Computed values

PBEsol+D3(BJ) predicts that rock-salt cesium bromide [Fm-3m, no. 225] (-1.5% (001) biaxial strain) has a calculated lowest direct band-gap energy E_dir of 4.690 eV. Experiment gives unstrained CsBr (Pm-3m) a band gap of 7.3 eV.
PBE predicts that a sheet of MoTe2 has an electron affinity (EA) of 3.79 eV.
SevenNet-0 (machine-learned potential) predicts that spinel magnesium gallate [Fd-3m, no. 227] (-2% (001) biaxial strain) has an atomic volume of 10.7 Å^3/atom.
PBE+D3(BJ) gives ZrSnS2Se2 [P2/m] (-1.5% biaxial strain in the (100) plane) an atomic volume of 23.2 Å^3/atom.
r2SCAN predicts that CdMnTe2 [Cm] has a highest spin moment of any atom of 4.220 Bohr magnetons.
PBE predicts that Mo2SiN [P4/mmm] has a density of states N(E) averaged over approximately EF ± 0.2 eV of 0.963 states/eV per atom and an average Fermi velocity of 3.260 10⁵ m/s.
PET-OMAD-S (machine-learned potential) gives Cd₄Rh₂HgSi [R3m, no. 160] a ΔEf of -0.05 eV atom⁻¹.
MACE-MPA-0 (machine-learned potential) gives LaAu₃Al₇ [R-3c, no. 167] (remark: without LO-TO splitting) an ω_max(Γ) of 327 cm-1.
LDA predicts that Na₄Cr₄PAs₃ [Pmm2, no. 25] (remark: doubtful: it includes the strain energy of another functional's geometry) has a ΔEf of -0.20 eV atom⁻¹.
LDA+SOC gives an atomically thin sheet of MoReS₄ (biaxial strain ε∥ = -0.8%) (remark: doubtful: the average over energy may be far from the value at the Fermi level itself, and can even change the other way) a density of states N(E) averaged over approximately EF ± 0.2 eV of 0.509 states/eV per atom.
EAM (force field) gives MoCoAl₁₀ [R-3, no. 148] (remark: doubtful: it relaxed to a cell whose proportions differ from the given one's by over 8%) a G_VRH of 28.39 GPa, a Hill Young's modulus EH of 75.83 GPa, a C11 of 131.1 GPa, a C12 of 64.96 GPa, a C13 of 48.80 GPa and a C33 of 110.6 GPa.
PBEsol gives NbW₃CN₃ [P3m1, no. 156] a lattice parameter a of 2.891 Å, a length of lattice vector c of 11.41 Å, a density of 14.05 g/cm³ and a mean nearest-neighbor separation of 2.177 Å.